First-principles data

With PBEsol+U, we obtain for a neutral Sc-on-Ti antisite in Ba3ScTi2O9 (space group P-3m1) (30-atom cell) a density of states within about 0.4 eV of the Fermi energy of 0.652 states/eV per atom, a spin polarisation near the Fermi level of -1.88 % and a maximum site-projected spin moment of 0.017 μ_B.
Calculations on Hf2ZrNi (space group P4/mmm, #123) with HSE yield a density of states within about 0.2 eV of the Fermi energy of 0.748 states/eV per atom and a mean Fermi velocity ⟨v_F⟩ of 3.558 10⁵ m/s.
Calculations on HfTiMnRu (space group F-43m) with GGA-PBEsol yield a cell parameter a of 6.164 angstrom, a mass density of 10.84 g/cm3, an average nearest-neighbor distance ⟨d_NN⟩ of 2.669 angstrom and an average bond length from Hf to its 8 closest atoms of 2.669 angstrom.
With HSE, we obtain for a Fe4Zn3(101) slab (space group I4/mmm, #139) (8.6 Å thick) a density of states within about 0.2 eV of the Fermi energy of 0.374 states/eV per atom, a spin polarisation near the Fermi level of -28.14 % and a maximum site-projected spin moment of 3.177 μ_B.
With GGA-PBEsol, we obtain for HfMoSi4 (space group P4/mmm, #123) a density of states within about 0.4 eV of the Fermi energy of 0.281 states/eV per atom.
Calculations on W3VSe5Te3 (space group Pm, #6) with rev-vdW-DF2 yield an average volume per atom of 22.4 Å3/atom.
With r²SCAN, we obtain for a tin substitutional on silicon in Fe2Si (space group P-3m1, #164) (1/12 substitution) (remark: doubtful) a density of states within about 0.4 eV of the Fermi energy of 0.450 states/eV per atom, a spin polarisation near the Fermi level of 23.81 %, a net spin magnetisation per cell of 24.48 μ_B and a maximum site-projected spin moment of 2.799 μ_B.
With GGA-PBEsol, we obtain for a neutral oxygen monovacancy (next to 2 Mg and 4 Ni) in Mg5CuNi2O8 (space group P4/mmm, #123) (32-atom host supercell, chemical potentials taken from the elemental phases) (remark: doubtful) a formation energy E_f of 3.04 eV.
With GGA-PBEsol, we obtain for BaMnP2Se8 (space group P-3, #147) a c44 of 20.86 GPa, a maximum site-projected spin moment of 2.579 μ_B, a ν_H of 0.204, a polycrystalline longitudinal sound velocity of 3.457 km/s, a polycrystalline transverse sound velocity of 2.107 km/s and an elastic Debye temperature θ_D of 241.8 K.
Calculations on a chlorine substitutional on sulfur in Y4SeS2 (space group R-3m, #166) (1/8 substitution) with HSE yield a density of states within about 0.4 eV of the Fermi energy of 0.460 states/eV per atom.
With HSE, we obtain for a lutetium substitutional on palladium in PdCoO2 delafossite (1/7 substitution) a substitution energy of -3.77 eV.
With DFT-LDA, we obtain for ordered NbSe0.25S1.75 (space group P3m1, #156) (remark: doubtful: it includes the strain energy of another functional's geometry) an alloy formation enthalpy from the P-3m1 parent compounds NbSe2 and NbS2 of 0.427 meV/atom.
With r²SCAN+SOC, we obtain for B5PAs2Sb2 (space group Imm2) a CBM effective mass of 0.37 m0.
With HISS+SOC, we obtain for a Pb3Sn2S4Se(100) slab (space group I4mm, #107) (8.3 Å thick) (remark: doubtful: the cells may differ in a second way, such as a distortion that only some of them made, so their differences needn't come from the stated change) a computed E_g^dir of 1.310 eV.
Calculations on Cu3VSe2S2 (space group Cmm2) with HSE yield a computed E_g of 1.88 eV.
With r²SCAN+D3(BJ), we obtain for a neutral H interstitial in ZrPtSe2Te2 (space group P-3m1) (24-atom cell) a max. displacement of host atoms of 0.289 angstrom.
Calculations on a Fe2Co(110) slab (space group I4/mmm, #139) (5.9 Å thick) with EAM (force field) yield a γ_surf of 1.66 J/m2.
Calculations on a Ti3VC3(001) slab (space group Cmcm, #63) (6.5 Å thick) with r²SCAN yield a γ_surf of 1.82 J/m2.
Calculations on a germanium substitutional on tin in ZnSnO3 (space group R32, #155) (12.5% Ge-doped) with WC yield a computed widest band gap in the vicinity of the Fermi level of 1.332 eV and a computed energy gap between occupied and unoccupied states of 1.332 eV. Measurements on undoped ZnSnO3 (R-3) find a band gap of 3.7 eV (powder, optical absorption).
Calculations on a CaAl2Te4(100) slab (space group P4/nbm, #125) (8.0 Å thick) with GAM yield an ionisation energy of 5.58 eV.
With GGA-PBEsol, we obtain for a Cs2AgBiCl6(100) slab (space group I4/m, #87) (11.3 Å thick) an ionisation energy of 5.67 eV. When Cs2AgBiCl6 (Fm-3m) is measured, the ionisation energy is 6 eV (film, UPS).
Calculations on a neutral Zn-on-Pt antisite in PtAu2Zn (space group P4/mmm) (32-atom cell, from the pure elements) with HSE (remark: doubtful: it includes the strain energy of another functional's geometry) yield a formation energy E_f of 0.51 eV.
Calculations on an oxygen substitutional on nitrogen in H4MnAs3NS6 (space group R3, #146) (1/4 substitution) with GGA-PBEsol yield a net spin magnetisation per cell of 19 μ_B and a maximum site-projected spin moment of 4.089 μ_B.
With HSEsol, we obtain for a neutral antimony antisite on the gallium site (site 2 of 3) in ordered In0.4Ga0.6As0.2Sb0.8 (space group Cm, #8) (30-site supercell) a computed energy gap between occupied and unoccupied states of 0.000 eV.